Calculated properties

## ScGaN2 (Cm), -1% uniaxial strain along [010]
PET-OMAD-S (machine-learned potential) results
lowest ω_opt(Γ) (< 0 if imaginary): 130.5 cm^-1

## SrMgAl4 (P6/mmm), -1% uniaxial strain along [11-20]
PET-MAD-S 1.6 (machine-learned potential) results
lowest ω_opt(Γ) (< 0 if imaginary): 100.4 cm^-1

## ZrTiTe4 (P2/m), +1.8% shear strain between [010] and [100]
HSE06+D3(BJ) results
lowest ω_opt(Γ) (< 0 if imaginary): 66.23 cm^-1

## Cs2H2S (#139)
PET-OMAD-S (machine-learned potential) results
lowest ω_opt(Γ) (< 0 if imaginary): -244.7 cm^-1

## low quartz (SiO2), shear strain of +2.25% between the [1-100] and [0001] directions
rigid-ion Morse (force field) results
lowest ω_opt(Γ) (< 0 if imaginary): 164.0 cm^-1

## intermetallic Ta2Co3Al (#65)
DFT-PBEsol results
lowest ω_opt(Γ) (< 0 if imaginary): 36.65 cm^-1

## La4PAsSb2 (P2/m), +1% uniaxial strain along [001]
DFT-PBEsol results
lowest ω_opt(Γ) (< 0 if imaginary): 68.23 cm^-1

## Hg5S3SeTe (R3m), on the lattice of Cd5S3SeTe
DFT-PBEsol results
lowest ω_opt(Γ) (< 0 if imaginary): 12.88 cm^-1

## ordered Ga0.8Al0.2As0.6Sb0.4 (#160), (10-10) in-plane biaxial strain of -2.4%
DFT-r2SCAN results
lowest ω_opt(Γ) (< 0 if imaginary): 36.76 cm^-1

## Hf2Ge (hafnium germanide) (#140), uniaxial strain ε = -0.5% along [110]
DFT-r2SCAN results
lowest ω_opt(Γ) (< 0 if imaginary): 92.96 cm^-1

## HfTi2C3 (P3m1)
DFT-r2SCAN results
lowest ω_opt(Γ) (< 0 if imaginary): 115.7 cm^-1

## CaScS2 (calcium scandium sulfide) (#194)
PET-OMAD-S (machine-learned potential) results
lowest ω_opt(Γ) (< 0 if imaginary): 93.47 cm^-1

## SnGeSi4 (#119), shear strain of +2.4% between the [110] and [001] directions
DFT-r2SCAN results
lowest ω_opt(Γ) (< 0 if imaginary): 86.01 cm^-1

## MgLuAlO4 (magnesium lutetium aluminum oxide) (#74)
r²SCAN+D3(BJ) results
lowest ω_opt(Γ) (< 0 if imaginary): 74.14 cm^-1
average high-frequency dielectric constant: 3.340
directionally averaged long-wavelength refractive index: 1.828

## SrLiSb (strontium lithium antimonide) (#187)
AM05 results
lowest ω_opt(Γ) (< 0 if imaginary): 84.97 cm^-1

## ordered MgS0.25Se0.25Te0.5 (#156)
DFT-r2SCAN results
lowest ω_opt(Γ) (< 0 if imaginary): 32.90 cm^-1

## AgAlS2 (silver aluminum sulfide) (#33), at p = 6 GPa
r²SCAN+D4 results
lowest ω_opt(Γ) (< 0 if imaginary): 28.55 cm^-1
average high-frequency dielectric constant: 5.463
directionally averaged long-wavelength refractive index: 2.337
experimental value: AgAlS2 (chalcopyrite, I-42d) at ambient pressure: refractive index = 2.3

## LuTaO4 (Cmcm), on the lattice of LuVO4
DFT-r2SCAN results
lowest ω_opt(Γ) (< 0 if imaginary): 59.06 cm^-1
average high-frequency dielectric constant: 3.581
directionally averaged long-wavelength refractive index: 1.892
experimental value: unstrained LuTaO4 (M'-type fergusonite, P2/a, P2/c): electronic permittivity = 4.18 (ceramic, 300 K, infrared reflectivity fit)

## ordered Mg0.75Cd0.25Se (#115)
DFT-HSE06 results
lowest ω_opt(Γ) (< 0 if imaginary): 48.85 cm^-1

## intermetallic NiCu2Al (#123)
SevenNet-l3i5 (machine-learned potential) results
lowest ω_opt(Γ) (< 0 if imaginary): 159.5 cm^-1

## CuSn2GaO4 (copper tin gallium oxide) (#12), uniaxial strain ε = +1% along [001]
HSE12s results
lowest ω_opt(Γ) (< 0 if imaginary): 80.19 cm^-1

## Ba2CdTeO6 (#148), (0001) in-plane biaxial strain of +1.2%
r²SCAN+D3(BJ)-ATM results
lowest ω_opt(Γ) (< 0 if imaginary): 59.29 cm^-1
average high-frequency dielectric constant: 4.133
directionally averaged long-wavelength refractive index: 2.033

## CaAgSeI (R-3m)
r²SCAN+D3(BJ) results
lowest ω_opt(Γ) (< 0 if imaginary): 29.82 cm^-1

## ReNbB2 (rhenium niobium boride) (#38)
DFT-r2SCAN results
lowest ω_opt(Γ) (< 0 if imaginary): 180.7 cm^-1